Simulation summary

Q: What does HSE give for InAl4P5 (I-4)?
A: The theoretical band gap is 2.4 eV.

Q: What does GGA-PBEsol give for InGa5P3Sb3 (P3m1) (remark: without LO-TO splitting)?
A: The highest zone-center phonon frequency is 347 cm-1.

Q: What does HSE give for PdSe2F (C2221) (+3% uniaxial strain along [100])?
A: The density of states within about 0.2 eV of the Fermi level is 0.331 states/eV per atom, the energy relative to the unstrained cell is 1.909 meV/atom and the uniaxial stress, positive in tension is 1.110 GPa.

Task: estimate the r²SCAN result for RhCo3Zn4 (P4/mmm) (on the lattice of RhPt3Zn4) (remark: doubtful).
Answer: lowest optical phonon at the zone centre (negative if imaginary) -159.7 cm⁻¹

Task: estimate the evGW0@r2SCAN result for CsRbHCl (R3m) ((0001) in-plane biaxial strain of +1.6%).
Answer: theoretical smallest direct gap 6.431 eV

Q: What does HSE give for Ti2Nb2VFe (C2/m)?
A: The density of states within about 0.4 eV of the Fermi level is 0.548 states/eV per atom, the highest zone-centre vibration of the computed cell is 368.2 cm⁻¹ and the energy of mixing from Ti2V3Fe and Ti2Nb3Fe in the R-3m structure is 30.03 meV/atom.

Task: estimate the PET-OMat-S (machine-learned potential) result for LaInO3 (P63/mmc) ((0001) in-plane biaxial strain of -2.4%).
Answer: energy relative to the unstrained cell 10.73 meV/atom and mean in-plane stress, positive in tension -4.680 GPa

Task: estimate the r²SCAN result for AlB2 (P6/mmm).
Answer: volume 8 Å³/atom

Q: What does HSE give for CsCoS2 (Immm)?
A: The volume is 31 Å³/atom.

Q: What does HSE give for VRh (P2/m) (+1% biaxial strain in the (001) plane)?
A: The density of states within about 0.2 eV of the Fermi level is 0.446 states/eV per atom, the energy relative to the unstrained cell is 3.095 meV/atom and the mean in-plane stress, positive in tension is 3.938 GPa.

Q: What does GGA-PBEsol give for PbSnSSe (Cm) (remark: doubtful)?
A: The mean electron effective mass is 0.19 m_e.

Q: What does PET-MAD-S 1.6 (machine-learned potential) give for CsNaI2 (P4/nmm)?
A: The lowest optical phonon at the zone centre (negative if imaginary) is 17.89 cm⁻¹.

Task: estimate the MN12-SX result for Mo2Si2C (P63/mmc).
Answer: theoretical band gap 0.0 eV

Task: estimate the HSE result for BaAuIn (P-6m2).
Answer: elastic constant C13 25.61 GPa, elastic constant C33 38.02 GPa, elastic constant C44 17.17 GPa, Poisson's ratio (Hill average) 0.329, longitudinal speed of sound in a polycrystal 2.696 km/s and transverse speed of sound in a polycrystal 1.361 km/s

Task: estimate the GGA-PBEsol result for Sc3Hf2ZrP6 (C2/m).
Answer: density of states within about 0.4 eV of the Fermi level 0.345 states/eV per atom, shear modulus (Hill average) 77.86 GPa, Young's modulus (Hill average) 193.7 GPa, highest zone-centre vibration of the computed cell 358.9 cm⁻¹, energy of mixing from ScHfP2 and ScZrP2 in the R-3m structure -0.261 meV/atom and Poisson's ratio (Hill average) 0.244

Q: What does BEEF-vdW give for Ru2Pt3 (R-3m) ((0001) in-plane biaxial strain of +0.8%)?
A: The theoretical band gap is 0.0 eV.

Task: estimate the HISS result for Ga4AlN5 (I-4).
Answer: theoretical smallest direct gap 4.544 eV, hole mass (harmonic mean over directions) 0.503 m_e, shear modulus (Hill average) 127.4 GPa, Young's modulus (Hill average) 320.0 GPa, elastic constant C11 356.6 GPa and elastic constant C12 130.0 GPa
Experimentally, Al0.2Ga0.8N (alloy, wurtzite, P63mc) has a band gap of 3.88 eV (film, 295 K, optical transmission).

Q: What does GGA-PBEsol give for B2Al2PAs3 (Cm)?
A: The hole mass (harmonic mean over directions) is 0.309 m_e, the shear modulus (Hill average) is 62.69 GPa, the Young's modulus (Hill average) is 154.2 GPa, the Poisson's ratio (Hill average) is 0.230 and the Vickers hardness (empirical estimate) is 9.466 GPa.

Q: What does HSE give for MnRuBi4 (P2/m) (remark: not the ground state)?
A: The theoretical band gap is 0.0 eV.

Task: estimate the r²SCAN result for In2GaAl3As6 (C222) (at the lattice parameters of In2GaAl3Sb6).
Answer: mean distance to the nearest neighbour 2.698 Å and mean distance from the As site to its 4 nearest neighbours 2.726 Å

Task: estimate the r²SCAN result for ZnHfO3 (R-3).
Answer: lattice constant a 5.334 Å, lattice constant c 14.04 Å, density 8.407 g/cm³ and mean distance to the nearest neighbour 2.032 Å

Q: What does r²SCAN give for Ga3B2As5 (Imm2) (remark: without LO-TO splitting)?
A: The highest zone-center phonon frequency is 604 cm-1.

Q: What does SevenNet-0 (machine-learned potential) give for HfPd6Zn (P4/mmm) ((001)-plane biaxial strain: +1.5%, cell clamped out of plane)?
A: The lowest optical phonon at the zone centre (negative if imaginary) is 72.48 cm⁻¹.

Task: estimate the r²SCAN result for NaAuGeSe2 (P2/c).
Answer: formation energy -0.5 eV/atom